First-principles data

Crystal & Symmetry & Case & Functional & Remark & Result & experiment \\
\hline
CsHgBiBr3Cl3 & P1 & on the lattice of RbHgBiBr3Cl3 & PBEsol & without LO-TO splitting & highest zone-center phonon frequency 239 cm-1 & - \\
Gd$_{2}$In & #194 & - & PET-OMat-S (machine-learned potential) & - & formation energy -0.41 eV/atom & - \\
BaLiMg$_{2}$ & #123 & - & PBEsol & - & density of states within about 0.2 eV of the Fermi level 0.996 states/eV per atom; mean Fermi velocity 3.860 10⁵ m/s; elastic constant C11 39.61 GPa; elastic constant C12 -0.36 GPa; elastic constant C13 10.51 GPa; elastic constant C33 18.68 GPa & - \\
β-divanadium nitride & - & - & PBEsol+DMFT & - & largest lasting moment of a d shell in the paramagnet 0.137 μB; largest instantaneous moment of a d shell 1.806 μB; mass enhancement of the quasiparticles 1.294 & - \\
Y$_{4}$Ga$_{2}$O & #139 & - & HSE06 & - & formation energy -1.30 eV/atom & - \\
NbSi & #63 & - & sX-LDA & - & theoretical band gap 0.00 eV & - \\
MnCo$_{3}$ & #166 & - & optB86b-vdW & - & net magnetic moment 1.65 μB/atom & Co0.75Mn0.25 (alloy, Fm-3m): saturation moment per atom = 0.5 μB (magnetisation) \\
Sn2TiS3Se3 & P3m1 & - & HSE06+D3(BJ) & - & elastic constant C13 15.50 GPa; elastic constant C33 46.07 GPa; elastic constant C44 14.44 GPa; Poisson's ratio (Hill average) 0.234 & - \\
SrPtCuZn & #160 & - & BLYP & - & density of states within about 0.2 eV of the Fermi level 0.380 states/eV per atom; mean Fermi velocity 6.302 10⁵ m/s & - \\
KLaHgBr$_{6}$ & #149 & external pressure of 1 GPa & PBEsol & without LO-TO splitting & highest zone-center phonon frequency 170 cm-1 & - \\
BaAs$_{2}$ & #15 & - & PBEsol & doubtful & lowest optical phonon at the zone centre (negative if imaginary) 25.05 cm⁻¹ & - \\
K3NbS4 & I-43m & - & r²SCAN & - & static dielectric constant 9.5 & - \\